| Compound | Space group | System | Theory | Remark | Result | measured |
|---|---|---|---|---|---|---|
| ordered Cd0.75Zn0.25S0.5Se0.5 | P3m1 | - | DFT (LDA) | doubtful: it includes the strain energy of another functional's geometry | ΔHf -0.60 eV atom⁻¹ | - |
| AgNi6Ir | P4/mmm | - | HSE12 | - | net magnetic moment μ 0.83 μB/atom | - |
| AuPd2Te6 | P-31m | (0001)-plane biaxial strain: -1.2% | PET-OMAD-S (machine-learned potential) | - | average volume per atom 24.1 Å³ per atom | - |
| Ag8Cd | I4/mmm | - | BEEF-vdW | - | ΔHf -0.02 eV atom⁻¹ | - |
| NiCo2HfSi5 | P3m1 | uniaxially strained by +0.8% along [0001] | DFT-PBEsol | - | mean density of states in a window of roughly ±0.2 eV centred on EF 0.390 states/eV per atom; E_strained − E_unstrained 0.333 meV atom⁻¹; uniaxial stress (+ tensile, − compressive) 1.301 GPa | - |
| Zn2PbSe4 | I-4 | - | evGW@r2SCAN | - | calculated Eg^dir 0.879 eV | - |
| Sn2TiS3Se3 | R3 | - | r2SCAN+rVV10 | - | cell parameter a 6.408 angstrom; lattice parameter c 18.11 angstrom; mass density 4.784 g/cm³; mean nearest-neighbour distance 2.530 angstrom | - |
| SnBa3S4 | P4/mmm | - | DFT (r2SCAN) | - | hole effective mass (harmonic mean over directions) 0.241 m0 | - |
| SnZnNa2Se4 | I-42m | - | DFT (LDA) | - | average volume per atom 22.4 Å³ per atom | - |
| PbMg2Cl6 | P-31m | (0001)-plane biaxial strain: -1.5% | DFT (r2SCAN) | - | calculated E_gap 4.70 eV | - |
| ordered Zr0.5Ti0.5WC2 | C2/m | (001)-plane biaxial strain: +1.6% | PET-OMAD-S (machine-learned potential) | - | average volume per atom 10.9 Å³ per atom | - |
| D1a Ni4W | - | - | hybrid DFT (HSE06) | - | average volume per atom 11.3 Å³ per atom | volume = 11.67 Å³/atom (diffraction) |
| MgTi2C | R-3m | - | SevenNet-0 (machine-learned potential) | - | elastic constant C44 23.30 GPa; Poisson's ratio νH in the Hill approximation 0.306; longitudinal sound velocity vl (polycrystalline) 6.098 km s⁻¹; transverse acoustic velocity vT in polycrystalline form 3.224 km s⁻¹; θD from elastic constants 430.6 K | - |
| NbBi3O7 | C222_1 | - | hybrid DFT (HSE06) | - | calculated E_gap 3.04 eV | - |
| C10H8N2S2 | P2_1/c | 1 GPa | GW (G₀W₀@r2SCAN) | - | calculated Eg^dir 4.944 eV | - |
| ordered Sc0.2Al0.4Ga0.4N | Imm2 | Imm2 site ordering, fraction of unlike pairs = 40% | hybrid DFT (HSE06) | - | calculated E_gap 3.86 eV | - |
| AgC5N6H3 | P21/c | +2.4% uniaxial strain along [001] | DFT (r2SCAN) | - | lowest zone-center optical phonon frequency (negative if imaginary) 18.38 1/cm; ⟨ε∞⟩ 3.488; long-wavelength refractive index n∞ averaged over polarisation directions 1.868 | - |
| Mn4AuAl5 | P4/mmm | - | DFT (r2SCAN) | doubtful | average volume per atom 14.0 Å³ per atom | - |
| CsAs4N3O6 | P6/mmm | [1-100], [11-20] shear strain component = +1.8% | DFT (r2SCAN) | doubtful | hole effective mass (harmonic mean over directions) 2.374 m0 | - |
| ordered K0.5Rb2.5AgBr2 | C2/m | under uniaxial strain of -2.25% in the [100] direction, other dimensions fixed | hybrid DFT (HSE06) | doubtful | hole effective mass (harmonic mean over directions) 1.331 m0 | - |
| Bi2Ni8P | Immm | - | DFT-PBEsol | without LO-TO splitting | highest Γ-point phonon frequency 376 1/cm | - |
| HCl (hydrogen chloride) | Pnma | - | rev-vdW-DF2 | - | average electron effective mass 0.47 m0 | - |
| C24H22N2O4 | P-1 | 1.5 GPa | rVV10 | without LO-TO splitting | highest Γ-point phonon frequency 3168 1/cm | - |
| Ga6InSb5As2 | R3m | - | DFT-PBEsol | - | average volume per atom 27.7 Å³ per atom | - |